Calculated properties

With r²SCAN, we obtain for Sr2Ni2As2N [P-1] a lattice parameter a of 3.969 Å, a b-axis lattice constant of 6.130 Å, a unit-cell edge length c of 6.306 Å, a crystal density of 5.737 g cm⁻³, a mean nearest-neighbour distance of 2.206 Å and an average distance between As and its 3 nearest neighbours of 2.366 Å.
Calculations on In substituting for Si (4-fold site) in La2AuCu4Si3 [C222] (substituted fraction x = 1/9) with PBEsol yield a lattice parameter a of 5.926 Å, a b-axis lattice constant of 5.926 Å, a unit-cell edge length c of 9.951 Å, a ⟨d_NN⟩ (dopant site, 4-fold coordination) of 2.689 Å and a per-atom volume change ΔV/V_0 of 1.722 %.
With r²SCAN, we obtain for Hg substituting for In (16-fold site) in In6Al7 [R-3m] (1 in 24) a lattice parameter a of 5.670 Å, a unit-cell edge length c of 29.29 Å, a ⟨d_NN⟩ (dopant site, 16-fold coordination) of 3.333 Å and a per-atom volume change ΔV/V_0 of 0.130 %.
With r²SCAN, we obtain for Li substituting for Sn in orthorhombic Pd2Sn (substituted fraction x = 1/8) a lattice parameter a of 5.667 Å, a b-axis lattice constant of 4.244 Å, a unit-cell edge length c of 8.199 Å, a ⟨d_NN⟩ (dopant site, 10-fold coordination) of 2.761 Å and a per-atom volume change ΔV/V_0 of -2.206 %.
Calculations on a slab cut parallel to the (101) plane of Sr3Ca4 (t_film ≈ 9 Å, surface ∥ parent {710}_cubic) with PBEsol yield a lattice parameter a of 4.561 Å, a b-axis lattice constant of 30.63 Å, a mean nearest-neighbour distance of 3.803 Å and a thickness between the outermost atoms of 8.162 Å.
Calculations on LiLa2AuO2Se2 [P-4m2] with HSE06 yield a lattice parameter a of 4.110 Å, a unit-cell edge length c of 9.124 Å, a crystal density of 7.238 g cm⁻³, a mean nearest-neighbour distance of 2.517 Å and an average distance between Au and its 8 nearest neighbours of 2.780 Å.
With r²SCAN, we obtain for HgZn5Te6 [P-4m2] a lattice parameter a of 4.368 Å and a unit-cell edge length c of 18.64 Å.
With r²SCAN, we obtain for Ag substituting for Cu in Cu2NiZnTe4 [I-42m] (substituted fraction x = 1/8) a lattice parameter a of 5.895 Å, a unit-cell edge length c of 11.79 Å, a ⟨d_NN⟩ (dopant site, 4-fold coordination) of 2.725 Å and a per-atom volume change ΔV/V_0 of 1.385 %.
With PBEsol, we obtain for Li substituting for Hg in CdHg2Te3 [F222] (1 in 10) a lattice parameter a of 3.156 Å, a b-axis lattice constant of 8.161 Å, a unit-cell edge length c of 24.63 Å, a ⟨d_NN⟩ (dopant site, 6-fold coordination) of 3.031 Å and a per-atom volume change ΔV/V_0 of -0.769 %.
Calculations on Pb substituting for Ga in Ni2AuGa [P4/mmm] (substituted fraction x = 1/8) with r²SCAN yield a lattice parameter a of 3.852 Å, a unit-cell edge length c of 3.567 Å, a ⟨d_NN⟩ (dopant site, 12-fold coordination) of 2.757 Å and a per-atom volume change ΔV/V_0 of 2.413 %.
In the lab, V2O5 (C2/c) shows a = 11.972, b = 4.702, c = 5.325 Å (powder, X-ray diffraction, on the paper's own axes). With r²SCAN, we obtain for B-vanadium(V) oxide [C2/c] a lattice parameter a of 11.85 Å, a b-axis lattice constant of 4.647 Å, a unit-cell edge length c of 5.343 Å and a β (conventional cell) of 103.8 °.
Calculations on Ag substituting for Mo in MoP2 (molybdenum diphosphide) [Cmc2_1] (substituted fraction x = 1/12) with r²SCAN yield a lattice parameter a of 3.165 Å, a b-axis lattice constant of 11.28 Å, a unit-cell edge length c of 5.035 Å, a ⟨d_NN⟩ (dopant site, 7-fold coordination) of 2.609 Å and a per-atom volume change ΔV/V_0 of 1.533 %.
Calculations on Co substituting for Rh in La7Rh3 [P63mc] (1 in 12) with r²SCAN yield a lattice parameter a of 10.06 Å, a unit-cell edge length c of 6.649 Å, a ⟨d_NN⟩ (dopant site, 9-fold coordination) of 3.144 Å and a per-atom volume change ΔV/V_0 of -0.671 %.
Calculations on Mg3Nb2O8 [C2/m] with PBEsol yield a lattice parameter a of 10.44 Å, a b-axis lattice constant of 6.086 Å and a unit-cell edge length c of 5.185 Å.
Calculations on ordered Ba0.25Sr0.75O [Pm-3m] with r²SCAN yield a lattice parameter a of 5.272 Å.
Calculations on Pb substituting for Na (8-fold site) in Na2UTeO7 [Ama2] (1 in 8) with PBEsol yield a lattice parameter a of 7.588 Å, a b-axis lattice constant of 10.43 Å, a unit-cell edge length c of 7.571 Å, a ⟨d_NN⟩ (dopant site, 8-fold coordination) of 2.663 Å and a per-atom volume change ΔV/V_0 of 0.767 %.
With r²SCAN, we obtain for Y substituting for Sc (6-fold site) in Sc4ZnN3 [P6_3/mmc] (dopant: Y, 4.17%) a lattice parameter a of 3.205 Å, a unit-cell edge length c of 24.70 Å, a ⟨d_NN⟩ (dopant site, 6-fold coordination) of 2.348 Å and a per-atom volume change ΔV/V_0 of 1.107 %.
Calculations on FeAg2ZnO4 [P2/m] with r²SCAN yield a lattice parameter a of 5.204 Å, a b-axis lattice constant of 3.028 Å and a unit-cell edge length c of 6.483 Å.
Calculations on YScCr2O8 [I-4m2] with r²SCAN yield a lattice parameter a of 6.953 Å, a unit-cell edge length c of 6.144 Å, a crystal density of 4.091 g cm⁻³, a mean nearest-neighbour distance of 1.780 Å and a minimum atomic pair distance r_min of 1.678 Å.
Calculations on an ultrathin sheet of NbWTe4 with r²SCAN yield a lattice parameter a of 3.621 Å, a mean nearest-neighbour distance of 2.744 Å, a thickness between the outermost atoms of 3.784 Å, an average distance between W and its 6 nearest neighbours of 2.747 Å and an average distance between Nb and its 6 nearest neighbours of 2.799 Å.
Calculations on Hf3CuZn8 [Cm] with r²SCAN yield a lattice parameter a of 8.834 Å, a b-axis lattice constant of 5.100 Å and a unit-cell edge length c of 8.748 Å.
With r2SCAN+D3(BJ), we obtain for In3Te4 [C2/m] a lattice parameter a of 7.405 Å, a b-axis lattice constant of 4.278 Å, a unit-cell edge length c of 13.96 Å, a crystal density of 6.524 g cm⁻³, a mean nearest-neighbour distance of 2.933 Å and an average distance between Te and its 3 nearest neighbours of 2.946 Å.
With HSE06, we obtain for Ti substituting for Si (site 1 of 2) in 4H-silicon carbide [P6_3mc] (dopant: Ti, 2.78%) a lattice parameter a of 3.082 Å, a unit-cell edge length c of 10.07 Å, a ⟨d_NN⟩ (dopant site, 4-fold coordination) of 1.996 Å and a per-atom volume change ΔV/V_0 of 0.707 %.
With r²SCAN, we obtain for Si substituting for P in Cs2PSe5 [P-1] (substituted fraction x = 1/4) a lattice parameter a of 7.470 Å, a b-axis lattice constant of 7.613 Å, a unit-cell edge length c of 10.34 Å, a ⟨d_NN⟩ (dopant site, 4-fold coordination) of 2.276 Å and a per-atom volume change ΔV/V_0 of -0.397 %.